Measurements on CS2 (Cmce) at ambient pressure find a highest zone-centre phonon of 1530 cm⁻¹ (ATR infrared). rev-vdW-DF2 gives CS2 [P42/mnm] (at 2 GPa) (remark: without LO-TO splitting) an ω_max(Γ) of 1484 1/cm.
MACE-MPA-0 (machine-learned potential) gives AgAl4CoRh2 [R-3m] (remark: without LO-TO splitting) an ω_max(Γ) of 320 1/cm.
EAM (force field) gives Co2Fe3Ni [P-3m1] (remark: without LO-TO splitting) an ω_max(Γ) of 286 1/cm.
PBEsol predicts that Ta5WRu4 [P4/mmm] (remark: without LO-TO splitting) has an ω_max(Γ) of 200 1/cm.
PET-OMAD-S (machine-learned potential) gives As3Ga7N3Sb [Imm2] (remark: without LO-TO splitting) an ω_max(Γ) of 494 1/cm.
EAM (force field) gives Co2Ni3Pd4 [C2/m] (remark: without LO-TO splitting) an ω_max(Γ) of 248 1/cm.
PET-OMat-S (machine-learned potential) gives FeMnNi4Pd2 [Pmm2] (remark: without LO-TO splitting) an ω_max(Γ) of 260 1/cm.
MACE-MPA-0 (machine-learned potential) gives Co2Ni3Pt [R-3m] (remark: without LO-TO splitting) an ω_max(Γ) of 263 1/cm.
SevenNet-0 (machine-learned potential) predicts that Sc4TaNbCo6 [I4/mmm] (remark: without LO-TO splitting) has an ω_max(Γ) of 215 1/cm.
EAM (force field) gives Fe5CoPt4 [Cmmm] (remark: without LO-TO splitting) an ω_max(Γ) of 255 1/cm.
EAM (force field) predicts that Al2CoFe4 [R-3m] (remark: without LO-TO splitting) has an ω_max(Γ) of 317 1/cm.
rev-vdW-DF2 predicts that Ge2Ti2W [P4/mbm] (remark: without LO-TO splitting) has an ω_max(Γ) of 334 1/cm.